Computed values

When orthorhombic Ti₃WO₈ (#71) (-2.4% (001) biaxial strain) is calculated with r²SCAN, the volume is 10 Å3/atom.
When tetragonal Al₅Ti₄Cu (#123) is calculated with HSE06, the volume is 15 Å3/atom.
When triclinic GaSc₂YN₄ (#1) (P1 atomic arrangement with 50% mixed pairs) is calculated with GGA-PBEsol (remark: doubtful: it relaxed to a cell whose proportions differ from the given one's by over 8%), the volume is 12 Å3/atom.
We ran GGA-PBEsol on rhombohedral AgMg₂O₆Cl (#146) and found that its volume is 13 Å3/atom.
We ran PET-OMat-S (machine-learned potential) on monoclinic HfTi₂CrC₂N₂ (#8) (Cm atomic arrangement with 29% mixed pairs) and found that its volume is 10 Å3/atom.
We ran MACE-MPA-0 (machine-learned potential) on Zr2Cu (I4/mmm) and found that its volume is 20 Å3/atom. Experimentally, it has a volume of 19.33 Å³/atom (diffraction).
When Ta3B2 (P4/mbm) (+0.5% uniaxial strain along [100]) is calculated with MACE-MPA-0 (machine-learned potential), the volume is 13 Å3/atom.
We ran LDA on cubic Zn₇Rh (#225) and found that its volume is 13 Å3/atom.
When triclinic C₁₄H₁₄N₄Se₄ (#2) is calculated with vdW-DF3-opt2, the volume is 11 Å3/atom.
We ran SevenNet-0+D3(BJ) (machine-learned potential) on rhombohedral ordered Mg₀.₂₅Cd₀.₂₅Hg₀.₅Se (#160) (R3m atomic arrangement with 20% mixed pairs) and found that its volume is 28 Å3/atom.
We ran GGA-PBEsol on tetragonal Sn₂NiPd (#99) and found that its volume is 18 Å3/atom.
When monoclinic Gd₂BaS₃ (#12) is calculated with r²SCAN, the volume is 25 Å3/atom.
When orthorhombic Ga₂Fe₃Si₄ (#63) is calculated with PET-OMat-S (machine-learned potential), the volume is 13 Å3/atom.
We ran r²SCAN+D3(BJ)-ATM on C3H12AlN (R3m) and found that its volume is 9 Å3/atom.
We ran HSE06 on rhombohedral Ga₆InAs₇ (#160) and found that its volume is 24 Å3/atom.
We ran r²SCAN+D3(BJ) on monoclinic C₆H₂F₄O₂ (#14) and found that its volume is 10 Å3/atom.
We ran PET-OMAD-S (machine-learned potential) on Al5InP2As4 (P3m1) and found that its volume is 23 Å3/atom.
We ran vdW-DF2 on rhombohedral VSb₃Te₈ (#166) and found that its volume is 36 Å3/atom.
When L12 Pd₃Fe (FM ordering) is calculated with GGA-PBEsol, the volume is 14 Å3/atom.
When triclinic Pt₂Ta₃ZrGe₄ (#1) (P1 atomic arrangement with 50% mixed pairs) is calculated with GGA-PBEsol, the volume is 17 Å3/atom.
When tetragonal MoV₄Ge₃ (#140) is calculated with r²SCAN, the volume is 14 Å3/atom.
We ran GGA-PBEsol on Cu2CaGeTe4 (C2) and found that its volume is 30 Å3/atom.
We ran LDA on cubic AlBiH₆ (#225) and found that its volume is 14 Å3/atom.
When rhombohedral PbCu₆ (#166) is calculated with HISS+SOC (remark: doubtful: it relaxed to a cell whose proportions differ from the given one's by over 8%), the volume is 14 Å3/atom.
We ran GGA-PBEsol on monoclinic Ni₃PtFe₄ (#12) and found that its volume is 11 Å3/atom.
We ran SevenNet-l3i5 (machine-learned potential) on EuCoZn3 (Pm-3m) and found that its volume is 20 Å3/atom.
When Mg4ZrAg5 (P4/mmm) (+0.5% biaxial strain in the (110) plane) is calculated with SevenNet-0 (machine-learned potential), the volume is 19 Å3/atom.
We ran SevenNet-0+D3(BJ) (machine-learned potential) on Cs2Ca2H2Cl3F (C2/m) and found that its volume is 25 Å3/atom.
We ran r²SCAN on tetragonal Au₃Ca₂As₄ (#99) and found that its volume is 21 Å3/atom.
We ran r²SCAN+D3(BJ) on W4Se5Te3 (P3m1) (-1% biaxial strain in the (0001) plane) and found that its volume is 22 Å3/atom.
When tetragonal PbSnSeTe (#129) (-1.5% (001) biaxial strain) is calculated with r²SCAN+rVV10, the volume is 30 Å3/atom.
When tetragonal Ti₂LaKO₆ (#123) is calculated with GGA-PBEsol, the volume is 12 Å3/atom.